DFT results

Within HSE06, rubidium lead fluoride (RbPbF3) [Pnma] is found to have a calculated band gap of 4.6 eV.
The (010) facet of MgCd2Se3 [Imm2] was studied in r²SCAN (remark: on (010), next to Cd and Se), where its barrier to splitting adsorbed H2 in r2SCAN equals 1.28 eV, its barrier to splitting gaseous H2 in r2SCAN equals 1.22 eV, its energy of H2's fragments side by side in r2SCAN equals 1.05 eV and its transition-state energy for splitting H2 in r2SCAN equals 1.22 eV.
Zn2PCl [P4_12_12] was studied in HSE06, where its calculated band gap equals 3.1 eV.
AgGa(CO3)2 [R-3] was studied in r²SCAN+rVV10, where its bulk modulus equals 101 GPa.
Within r²SCAN+U, the (0001) facet of Pb2HfO4 [R-3m] is found to have a surface energy of 0.0 J/m².
AgCd2AlS4 [I-42m] was studied in r²SCAN, where its shear modulus equals 19 GPa and its Young's modulus equals 52 GPa.
Within r²SCAN, Ca4Rh7As6 [Im-3m] is found to have a bulk modulus of 122 GPa.
Ca4H5(NH)(NH2) [C2/m] was studied in r²SCAN, where its net magnetic moment equals 0.0 μB per atom.
Li3BiW4O16 [P2/c] was studied in r²SCAN+U, where its volume equals 11 Å³ per atom.
Within r²SCAN+rVV10, LiCaPrBONTe2 [C2] (remark: 4f moments left out) is found to have a net magnetic moment of 0.0 μB per atom.
Within r²SCAN+rVV10, the (001) surface of AgAl3Sb2Te2 [P-4m2] is found to have a surface energy of 0.4 J/m².
Within r²SCANh, zinc tantalate (ZnTa2O6) [P321] is found to have a volume of 11 Å³ per atom. When ZnTa2O6 (Pbcn) is measured, the volume is 11.32 Å³/atom (diffraction).